Simulation summary

rhombohedral CuGaSr2 in R3m, (11-20) slab, 6.5 Å thick film by HISS → density of states within about 0.2 eV of the Fermi level 0.626 states/eV per atom
trigonal ordered PtS0.2SeTe0.8 in P3m1, substitutional bismuth on the selenium site (site 2 of 5), 1/15 substitution by r2SCAN+D3(BJ) → lattice constant a 3.864 Å, lattice constant c 25.83 Å, mean distance from the doped site to its 3 nearest neighbours 2.734 Å, change in volume per atom 0.756 %
BaSrW2O8 in I-4m2, (100) surface, 7.8 Å film by hybrid DFT (HSE06) → surface energy 0.3 J/m2
Ba2CaSeO6 in Fm-3m by r2SCAN+rVV10 → computed widest gap near the Fermi level 3.132 eV, computed gap between filled and empty levels 3.132 eV
rhombohedral BiGaSnTe in R3m, neutral vacant bismuth site, 28-atom supercell by rVV10 → density of states within about 0.4 eV of the Fermi level 0.252 states/eV per atom
CaIrAl5Ga in P4mm by DFT-LDA (remark: doubtful: it includes the strain energy of another functional's geometry) → energy of mixing from CaIrGa6 and CaIrAl6 in the P4/mmm structure -81.51 meV/atom
Mn2NbV, (110) thin film, thickness ≈ 10 Å, Fe substituted for the outermost Mn by hybrid DFT (HSE06) → work function 4.6 eV
In2AlP3 in Cmc21, (010) surface, 10.5 Å film by vdW-DF3-opt1 (remark: doubtful: it includes the strain energy of another functional's geometry) → surface energy 0.7 J/m2
Ag2AuMg3, (101) thin film, t_film ≈ 9 Å, surface ∥ parent {310}_cubic, outermost Ag → Cu by hybrid DFT (HSE06) → work function 3.5 eV
monoclinic Ge7Si3Sn2 in Cm, substitutional bismuth on the tin site (next to 3 Ge and 1 Si), 1/6 substitution by hybrid DFT (HSE06) (remark: doubtful) → substitution energy 1.1 eV
V2MoMn in Fm-3m, (110) surface, 10.4 Å film by DFT (r2SCAN) → work function 4.7 eV
Ni2CuAl4 in R-3m, (11-20) surface, 8.1 Å film by rMS-RPBEl (remark: doubtful: it includes the strain energy of another functional's geometry) → surface energy 1.6 J/m2
orthorhombic GeNiTa in Pnma by PET-OMat-S (machine-learned potential) → volume 14 Å³/atom
monoclinic BiSb2Sc6Se3 in C2/m by r2SCAN+D3(BJ)+SOC → formation energy -1.4 eV/atom
monoclinic ordered Ta0.25Nb0.75As0.5P0.5 in C2, neutral vacant arsenic site (site 2 of 2), supercell size: 32 atoms, reference: pure elements by DFT (r2SCAN) → formation energy 4.1 eV
MgHg2Zn2Te5 in R3m, (11-20) surface, 6.7 Å film by HISS → ionization potential 5.9 eV
β-cristobalite-type GeO2 in I-42d, (110) slab, 9.0 Å thick film by PBE0@PBE → ionization potential 9.9 eV
monoclinic Ir6MnTi5 in P2/m, substitutional tantalum on the titanium site (next to 8 Ir and 4 Ti), 1/10 substitution by DFT-LDA (remark: not the ground state; doubtful: it includes the strain energy of another functional's geometry) → substitution energy 0.8 eV
monoclinic In8Sn3 in C2/m, (110) slab, 4.3 Å thick film by WC → computed band gap 0.0 eV
cubic AlTi2W in Fm-3m by HSE12 → density of states within about 0.2 eV of the Fermi level 0.491 states/eV per atom, mean Fermi velocity 4.077 10⁵ m/s
trigonal Ba2H3I in P-3m1, neutral vacant barium site, 24-atom supercell by DFT (r2SCAN) → mean outward shift of the defect site's first shell of neighbours 0.948 Å, largest shift of a host atom 1.479 Å
hexagonal Ga4Zr5 in P63/mcm, substitutional hafnium on the zirconium site (14-fold site), 1/20 substitution by DFT (PBEsol) → density of states within about 0.4 eV of the Fermi level 0.890 states/eV per atom
Ag2O3 in Fdd2, (110) surface, 16.2 Å film by hybrid DFT (HSE06) → computed band gap 0.9 eV
BaCo2N2, (101) thin film, ca. 8 Å thick, in the ordered crystal's own setting by WC → work function 2.8 eV
palmierite-type Ba3O8P2 by hybrid DFT (HSE06) → lattice constant a 5.623 Å, lattice constant c 21.08 Å [experiment: a = 5.604 Å (single crystal, single-crystal diffraction)]
monoclinic GeLi2RaSeTe3 in Cm by DFT (PBEsol) → volume 30 Å³/atom
trigonal ordered Ba0.5Sr0.5AgSb in P-3m1, substitutional arsenic on the antimony site, 1/8 substitution by hybrid DFT (HSE06) (remark: doubtful: it includes the strain energy of another functional's geometry) → substitution energy 0.1 eV
orthorhombic Hg2MgSSe2 in Cmc21, (010) slab, 10.9 Å thick film by hybrid DFT (HSE06) → mean distance to the nearest neighbour 2.506 Å, distance between the film's outermost nuclei 9.110 Å, shortest distance between two atoms 2.353 Å
orthorhombic MoSSe in Pmmn, atomically thin sheet, 2-layer by DFT-LDA → ionization potential 5.6 eV
monoclinic C3Cr2La2 in C2/m, substitutional iron on the chromium site, 1/8 substitution by vdW-DF-cx → density of states within about 0.4 eV of the Fermi level 0.714 states/eV per atom
trigonal Cu2Mg3Rh in P-3m1 by PET-OMAD-S (machine-learned potential) → elastic constant C44 27.16 GPa, Poisson's ratio (Hill average) 0.347, longitudinal speed of sound in a polycrystal 4.724 km/s, transverse speed of sound in a polycrystal 2.287 km/s, elastic Debye temperature 311.0 K
WFeIr2 in I4/mmm by DFT (r2SCAN) (remark: doubtful: it includes the strain energy of another functional's geometry) → formation energy -0.2 eV/atom